Calculations on CaGaSiH (P3m1) (+3% biaxial strain in the (0001) plane, other dimensions held) with GGA-PBEsol yield an E_strained − E_unstrained of 17.00 meV per atom. Calculations on AlBN2 (R3m) with GGA-PBEsol yield a lattice parameter a of 2.847 Å, a c of 14.01 Å, a ρ of 3.333 g cm⁻³, an average nearest-neighbor distance of 1.642 Å, a shortest Al nearest-neighbour distance of 1.805 Å and a largest Al–ligand distance in the first coordination shell of 1.881 Å. With GGA-PBEsol, we obtain for LiRuGa2 (Fm-3m) a DOS near E_F (about ±0.2 eV) of 0.415 states/eV per atom, an average electron speed at the Fermi level of 7.131 10⁵ m/s, a modulus of rigidity (Hill average) of 47.96 GPa, a Young's modulus (Voigt–Reuss–Hill average) of 128.3 GPa, a stiffness matrix element C11 of 153.3 GPa and a stiffness matrix element C12 of 121.2 GPa. Calculations on GaAl2NP2 (P3m1, No. 156) (-2.25% biaxial strain in the (0001) plane) with r2SCAN meta-GGA yield an E_strained − E_unstrained of 12.75 meV per atom and a direction-averaged in-plane stress σ_ip (positive for tension) of -5.528 GPa. Experiment gives PtAl2 (Fm-3m) at ambient pressure a band gap of 0 eV (a metal, no gap). With PBEsol+SOC, we obtain for fluorite-type PtAl2 (at 4.5 GPa) a computed energy gap of 0.0 eV. Calculations on AgCuSn2 (P-3m1, No. 164) with PET-OMat-S (machine-learned potential) yield a formation energy of 0.0 eV per atom. Experiment gives Ir (Fm-3m) a product of resistivity and mean free path of 3.8 10⁻¹⁶ Ω m² (film, 295 K, by Fuchs' model, Fuchs-Sondheimer fit of resistivity against thickness). Calculations on Ir (at 2.5 GPa) with GGA-PBE yield a DOS near E_F (about ±0.2 eV) of 0.888 states/eV per atom, an average electron speed at the Fermi level of 8.072 10⁵ m/s, a polarization-averaged intraband plasma energy of 10.79 eV and a directionally averaged resistivity–mean free path product of 3.663 10⁻¹⁶ Ω m². Experimentally, CaF2 (Fm-3m) at ambient pressure has a volume of 13.59 Å³/atom (diffraction). With DFT-LDA, we obtain for α-CaF2 (at 20 GPa) a V/N of 11 Å^3/atom.